{"compound": "D019 Mn3Sn", "method": "DFT (r2SCAN)", "ρ [g/cc]": 7.13, "formation energy ΔEcp relative to the most competing phases [meV atom⁻¹]": 17, "atomisation energy per atom [eV per atom]": 3.28, "density of states at the Fermi level [per eV per atom]": 0.73}
{"compound": "hexagonal KNbTe2", "space_group": "P-6m2", "method": "r2SCAN+rVV10", "volume [Å³ per atom]": 27.8}
{"compound": "antiperovskite Sc3InB(1 1 0) surface", "space_group": "Pm-3m", "method": "DFT (r2SCAN)", "γ_surf [J/m²]": 1.59}
{"compound": "monoclinic SnSb4As3", "space_group": "Pm", "method": "DFT (r2SCAN)", "compression modulus [GPa]": 34}
{"compound": "trigonal copper(II) selenide", "space_group": "P-3m1", "method": "DFT (r2SCAN)", "volume [Å³ per atom]": 19.7, "lab value": "CuSe (P63/mmc): volume = 19.31 Å³/atom (diffraction)"}
{"compound": "MnFe2TiO6", "space_group": "Pna21", "method": "r2SCAN+U", "volume [Å³ per atom]": 11.3}
{"compound": "Cs4TeCl2", "space_group": "Cmmm", "method": "r2SCAN+rVV10", "magnetization M [μ_B/atom]": 0.00}
{"compound": "MoNOF7", "space_group": "P-1", "method": "hybrid DFT (HSE06)", "computed minimum direct band gap [eV]": 4.89}
{"compound": "CuNiO2", "space_group": "I41/amd", "method": "HSEsol", "maximum on-site magnetic moment [Bohr magnetons]": 1.66, "magnetic polarization J [T]": 0.00, "ferromagnetic stabilization energy relative to the lowest competing magnetic order [meV per magnetic atom]": -97}
{"compound": "monoclinic VClF2", "space_group": "C2/m", "system": "temperature: 300", "method": "r2SCAN+U+rVV10", "remark": "without scattering by spins", "phonon thermal conductivity at room temperature in the direction of best heat conduction, from r2SCAN+U with van der Waals interactions [W m⁻¹ K⁻¹]": 9.5, "average lattice thermal conductivity of the isotopically pure crystal at room temperature (BTE, r2SCAN+U) [W m⁻¹ K⁻¹]": 6.02, "BTE-calculated LTC along the a axis at room temperature using r2SCAN+U [W m⁻¹ K⁻¹]": 1.04, "lattice contribution to the thermal conductivity along b at room temperature (Peierls–Boltzmann equation, r2SCAN with a Hubbard U correction) [W m⁻¹ K⁻¹]": 7.52, "r²SCAN+U Boltzmann transport lattice thermal conductivity κ_lat along [001] at room temperature [W m⁻¹ K⁻¹]": 9.53}
{"compound": "trigonal Y2Hg9Ge4F24", "space_group": "P-3", "method": "r2SCAN+D4", "CIELAB b*": -8, "plasma energy (minimum over polarisation directions) [eV]": 0.00, "ωp,mid/ωp,max (principal values)": 1, "planar-surface αs [%]": 73, "plasmonic FOM (−Re ε/Im ε) at 633 nm": 0.00, "optical reflectance for 633 nm light [%]": 22}
{"compound": "schiavinatoite (NbBO4)", "method": "hybrid DFT (HSE06)", "computed Eg [eV]": 4.30}